Mg4Pt2GaSn (space group P-6m2) by HSE06 (remark: doubtful: it includes the strain energy of another functional's geometry) -> heat of formation -0.7 eV atom⁻¹
Ta2V (space group I4/mmm) by r2SCAN -> DOS near E_F (about ±0.2 eV) 1.498 states/eV per atom, ⟨v_F⟩ 4.069 10⁵ m/s, Voigt–Reuss–Hill shear modulus 51.06 GPa, E_Hill 141.0 GPa, C11 277.8 GPa, C12 148.6 GPa
Cr3Sn (space group Pm-3n), fixed Mo3Sn cell by r2SCAN+SOC -> net magnetization 2.5 μ_B/atom
Pb3S2Te (space group P-3m1), P3m1 order with 17% unlike pairs by mBEEF (remark: doubtful: it includes the strain energy of another functional's geometry) -> heat of formation -0.5 eV atom⁻¹
CuFeO2 (space group C2/m) by HSEsol -> net magnetization 0.0 μ_B/atom [observed: CuFeO2 (delafossite, rhombohedral, R-3m): saturation moment per atom = 1.25 μB (powder, in a saturating field, 8 K, pulsed-field magnetization)]
D022 VAl3, applied [100]–[001] shear of +2.4% by r2SCAN -> calculated E_g 0.0 eV
Cu3In4 (space group C2/m) by PBEsol -> density 8.013 g/cm^3, nearest-neighbor distance averaged over all atoms 2.578 angstrom, lattice constant a 7.374 angstrom, cell length b 4.238 angstrom, unit-cell edge length c 8.968 angstrom, β (conventional cell) 106.0 °
YHBrI (space group P-3m1) by rev-vdW-DF2 -> Voigt–Reuss–Hill shear modulus 17.10 GPa, E_Hill 42.55 GPa, C11 92.13 GPa, C12 21.66 GPa, C13 7.43 GPa
ScPt2Ga7 (space group I4/mmm), -1.2% (110) biaxial strain by r2SCAN -> strain component in the direction normal to (110) 1.520 %
PtRhNiAl3 (space group Pmmm) by HSE06 (remark: doubtful: it includes the strain energy of another functional's geometry) -> total energy with respect to the I4/mmm-ordered phase 3.468 meV per atom
MnCo8 (space group I4/mmm) by r2SCAN -> net magnetization 2.0 μ_B/atom
MgLi2SiS4 (space group Aem2) by r2SCAN (remark: doubtful: it includes the strain energy of another functional's geometry) -> heat of formation -1.2 eV atom⁻¹
CrTiF6 (space group R-3) by PBEsol -> heat of formation -3.0 eV atom⁻¹
CdZr3N (space group Cmcm) by LDA -> calculated E_g 0.0 eV
Ba2SrIrO6 (space group Fm-3m) by PBEsol (remark: doubtful) -> heat of formation -2.1 eV atom⁻¹
alpha-Sn (space group Fd-3m) by PBEsol -> DOS near E_F (about ±0.2 eV) 0.064 states/eV per atom, Voigt–Reuss–Hill shear modulus 22.01 GPa, E_Hill 56.32 GPa, C11 63.30 GPa, C12 32.14 GPa, C44 27.75 GPa [observed: C11 = 69 GPa (inelastic neutron scattering), C12 = 29.3 GPa (semiconducting form), C44 = 36 GPa (gray tin (α), single crystal); Sn (I41/amd): shear modulus = 18.4 GPa (cast); Sn (tetragonal (white tin), I41/amd): Young's modulus = 53 GPa]